First-principles data

ZnMnSi (P4/nmm)
functional: SevenNet-0 (machine-learned potential)
remark: not the ground state; without LO-TO splitting
highest phonon wavenumber at q = 0 (without LO–TO splitting): 357 cm^-1

WSn₂O₆ (P4₂/mnm)
functional: PBEsol
remark: doubtful
absorption index k at 589 nm: 1.178

TiGeO₄ (Cmmm)
functional: r²SCAN
directional harmonic mean hole mass ⟨1/mh*⟩⁻¹: 1.673 mₑ

ReSeTe (P-1)
functional: LDA
remark: doubtful: it includes the strain energy of another functional's geometry
ΔEf: -0.18 eV atom⁻¹

Pt5PbP (P4/mmm), +1.2% biaxial strain in the (110) plane
functional: HSE06
calculated bandgap: 0.00 eV

Mn₃CuPtNi₇ (Pmmm)
functional: PET-OMat-S (machine-learned potential)
remark: without LO-TO splitting
highest phonon wavenumber at q = 0 (without LO–TO splitting): 278 cm^-1

CV₂ (P-3m1), -1.2% axial strain in the [0001] direction
functional: HISS
mean atomic volume: 10.2 A^3/atom
measured: unstrained CV2 (Pbcn): volume = 10.99 Å³/atom (diffraction)

Sr₄CaZn (P4/mmm), (001)-plane biaxial strain: -3.6%
functional: r²SCAN
lattice parameter a: 3.886 Å
c-axis length: 16.89 Å
density: 2.969 g/cm³
average nearest-neighbor distance: 3.611 Å
minimum first-shell distance around Ca: 3.886 Å
longest Ca bond length in the first coordination shell: 4.155 Å

Ru₂NiAl (Fm-3m), (001)-plane biaxial strain: +0.5%
functional: LDA
density of electronic states g(E) within roughly 0.2 eV on either side of the Fermi level: 1.150 states/eV per atom
average Fermi velocity: 2.731 10⁵ m/s

MgB₄ (Pnma), (001)-plane biaxial strain: +2.4%
functional: HSE06
lattice parameter a: 5.581 Å
unit cell dimension b: 4.478 Å
c-axis length: 7.282 Å
density: 2.465 g/cm³
average nearest-neighbor distance: 1.855 Å
minimum first-shell distance around Mg: 2.352 Å
measured: MgB4 (Pnma): a = 5.464, b = 4.428, c = 7.472 Å (diffraction, on the paper's own axes); unstrained MgB4 (Pnma): density = 2.495 g/cm³ (pycnometry)

NbIr2Co (Ama2)
functional: r²SCAN
density: 15.96 g/cm³
average nearest-neighbor distance: 2.614 Å
lattice parameter a: 4.370 Å
unit cell dimension b: 9.445 Å
c-axis length: 5.408 Å
mean bond length between the Nb site and its 12 nearest neighbours: 2.716 Å

In₄Ga₃P₃As₄ (R3m), P = 3 GPa
functional: HSE06
calculated bandgap: 0.96 eV

ordered Cd₀.₈Zn₀.₂O (R3m), P = 8 GPa
functional: r²SCAN
volume change: -6.283 %

Cd₅HgSTe₅ (Pmm2)
functional: HSE06
calculated bandgap: 1.12 eV

InGa₃N₂As₂ (Cm), P = 3 GPa
functional: r²SCAN
mean atomic volume: 17.2 A^3/atom

ZnCdGe2P2As2 (C2), +1.5% shear strain between [010] and [100]
functional: r²SCAN
me*: 0.07 mₑ